AuSeCl7 (P21/c): theory against experiment

Volume
- calculated, r2SCAN+rVV10: 26.58 Å³/atom
- measured: 27.64 Å³/atom (diffraction)